First-principles data

Formula, Space group, System, Theory, "Computed direct gap E_g,dir [eV]", measured
ordered Ga0.5Al0.5As0.5Sb0.5, P3m1, (0001) plane strained biaxially by -1%, LDA, 0.361, -
cubic BaTiO3, Pm-3m, -4.5% biaxial strain in the (110) plane, PBEsol, 1.559, "unstrained BaTiO3 (Pm-3m): band gap = 3.41 eV (thermal gap from high-temperature equilibrium conductivity (above 600 C), conductivity minimum vs PO2)"
Li2HfMoO6, R3, uniaxial strain ∥ [0001]: -1.5%, HSE06@PBE, 4.473, -
ordered CdS0.625Se0.375, Pm, uniaxial strain ∥ [001]: +0.5%, HSE06@PBE, 1.761, -
orthorhombic SiS2, -, uniaxial strain ∥ [010]: -2.25%, HSE06, 4.115, -
Cs2TeI6, Fm-3m, -, r²SCAN, 1.893, -
Sr2PbMgNb2O9, P-3m1, at a pressure of 20 GPa, HSE06@PBE, 5.143, -
ordered HgCl0.5Br1.5, -, freestanding sheet, r²SCAN, 3.329, -
ordered Hf0.5Zr0.5S2, P-4m2, -, HSE06@PBE, 1.847, -
MgZnO2, P4/mmm, +0.75% biaxial strain in the (001) plane, HSE06@PBE, 4.469, "MgZnO2 (alloy, P63mc): band gap = 4.5 eV (film)"
ordered In0.5Al0.5N, P4/mmm, -, GW (G₀W₀@PBE), 3.183, "In0.5Al0.5N (alloy, wurtzite, P63mc): optical gap = 2.56 eV (film, sputtered on sapphire, degenerate n-type 10^20-10^21 cm-3, Burstein-Moss shifted)"
In3GaSe3S, -, "sheet, +0.75% biaxial strain in its plane", HSE06, 2.248, -